Simulation summary

scheelite-type calcium molybdate in I41/a | r2SCAN | computed band-gap energy: 3.8 eV; vs measured: band gap = 3.87 eV (powder, optical band gap)
AsMn2TeTl in P3m1 | HSE06 | computed band-gap energy: 0.8 eV
W2Re3Co3B4 in Pm, no spin | r2SCAN | computed band-gap energy: 0.0 eV
ZrNbAs in Pnma | r2SCAN | computed band-gap energy: 0.0 eV
Sr3TiIrO7 in I4mm | r2SCAN | computed band-gap energy: 0.0 eV
K2TiS3 in C2/m | HSE06 | computed band-gap energy: 2.4 eV
Cs3F4O5V2 in P1 | an optimally tuned hybrid with spin-orbit coupling | computed band-gap energy: 6.0 eV
BiBrCdS2 in C2/m | DD-r2SCANH with spin-orbit coupling | computed band-gap energy: 2.4 eV
Ca3Bi2Br6 in R-3m | vdW-DF-cx | computed band-gap energy: 0.6 eV
FLiMo2S4 in P-3m1 | HSE06 | computed band-gap energy: 1.5 eV
InS2Y in R-3m | HSEsol | computed band-gap energy: 1.4 eV
Mn6O12PdSr in Immm | r2SCAN | computed band-gap energy: 0.0 eV
CoO3Pt2 in C2 | r2SCAN+U | computed band-gap energy: 0.0 eV
Na2PdC2 in P-3m1 | DD-r2SCANH with spin-orbit coupling | computed band-gap energy: 1.8 eV; vs measured: smallest direct gap = 2.09 eV (powder, diffuse reflectance)
MgPb5 in I4/mcm | r2SCAN | computed band-gap energy: 0.0 eV
NaTaB2O6 in Pmn21 | HSE06 | computed band-gap energy: 5.5 eV
CsF4Tl3 in R3m | HSE06 | computed band-gap energy: 3.7 eV
Bi4La3Pd3 in I-43d | r2SCAN | computed band-gap energy: 0.0 eV
RbBiW2O8 in C2/c | r2SCANh | computed band-gap energy: 3.9 eV
Na2Te in P63/mmc | HSE06 | computed band-gap energy: 1.8 eV
NaBaFe2O6 in Fm-3m | r2SCAN | computed band-gap energy: 0.0 eV
PdRh3Si4 in R3 | r2SCAN | computed band-gap energy: 0.0 eV
ordered Hf0.75Ti0.25O2 in P2 | r2SCANh | computed band-gap energy: 4.8 eV
ordered HgBr0.5Cl0.5 in P213 | HSE06 | computed band-gap energy: 3.3 eV
Li2ZnSiS4 in I-4 | HSE06 | computed band-gap energy: 4.4 eV; vs measured: Li2ZnSiS4 (orthorhombic): band gap = 3.9 eV
FeMnO3 in P-1 | r2SCAN+U+rVV10 | computed band-gap energy: 0.8 eV
CrHfF6 in I4/mmm | HSE06 | computed band-gap energy: 3.9 eV
Bi3F2HO4 in P1 | HSE06 | computed band-gap energy: 4.3 eV
LuHfO3F in P21 | HSE06 | computed band-gap energy: 5.8 eV
LiNaO2Zn in P3m1 | HSE06 | computed band-gap energy: 3.5 eV
Li2CO3 (lithium carbonate) in Cc | r2SCAN0 | computed band-gap energy: 8.7 eV; vs measured: Li2CO3 (C2/c): optical gap = 7.5 eV (roughly, between 7.1 and 7.6 eV by the onset's assumed shape, at 295 K, by reflection electron energy loss spectroscopy)
K2PdTe2 in Immm | HSE06 | computed band-gap energy: 0.9 eV